## Ti2Ni2GaBi [I-42d]
HSE06 results
volume: 16.5 Å³ per atom

## UAsS [P4/nmm]
PBEsol+SOC results
remark: doubtful
total magnetic moment per atom: 0.51 μB per atom
expt.: saturation moment per atom = 0.39 μB (4.2 K, spontaneous moment from easy-axis magnetisation)

## SnHfS4 [P3m1], point defect Nb_Hf (site 1 of 2), 1 in every 6 substituted
r²SCAN+rVV10 results
total magnetization of the cell: 1 Bohr magnetons
largest single-site spin moment (m_max): 0.596 Bohr magnetons

## Sn5Ge7 [Cm], point defect Si_Ge (site 2 of 7), x_Si = 7.14%
r²SCAN+D3(BJ)-ATM results
near-Fermi-level density of states (DOS, window half-width ≈ 0.4 eV): 0.065 states/eV per atom

## RuOsP4 [P2/m]
HSE06 results
remark: doubtful: it includes the strain energy of another functional's geometry
ΔHf: -0.76 eV atom⁻¹

## ordered W0.1Mo0.9 [P4/mmm]
HSE06 results
remark: doubtful
near-Fermi-level density of states (DOS, window half-width ≈ 0.2 eV): 0.461 states/eV per atom

## Cu2BaSb2Se6 [P-1]
r2SCAN results
ΔHf: -0.55 eV atom⁻¹

## Sn11Si [C2]
HSE06 results
mean Si–neighbor distance (4 nearest neighbors): 2.660 Å
mean Sn–neighbor distance (4 nearest neighbors): 2.852 Å

## FeMn2V3 [P4/mmm]
PET-OMat-S (machine-learned potential) results
lowest Γ-point phonon frequency excluding acoustic modes (imaginary reported as negative): 127.7 1/cm

## NiCoRu [C2/m], (100) surface plane, 5.2 Å thick layer
r2SCAN results
γ_surf: 2.50 J/m2

## Cd3Se2S [F222]
M06-SX results
computed E_gap: 1.71 eV

## Mn5Fe2Ni3 [Cmmm], (110) surface, 6.9 Å film
HSE06 results
computed E_gap: 0.00 eV

## Ta3GeSi5 [C2]
r2SCAN results
unit-cell edge length a: 4.810 Å
b-axis lattice constant: 8.346 Å
lattice constant c: 6.587 Å
mass density: 9.493 g/cm^3
mean NN distance: 2.566 Å
interaxial angle β in the conventional cell: 90.10 °

## Al3CuP2Se2 [P-4m2]
WC results
computed max. energy gap near EF: 0.864 eV
computed HOMO-LUMO gap: 0.864 eV

## ScPbIO6 [P312], neutral F interstitial, 27-atom cell
r2SCAN results
largest atomic shift in the host crystal: 0.563 Å

## AlTaZrC [P63mc], (10-10) surface plane, 8.2 Å thick layer
r2SCAN results
mean NN distance: 2.322 Å
vertical distance between the film's topmost and bottommost nuclei: 6.968 Å
shortest interatomic distance: 2.121 Å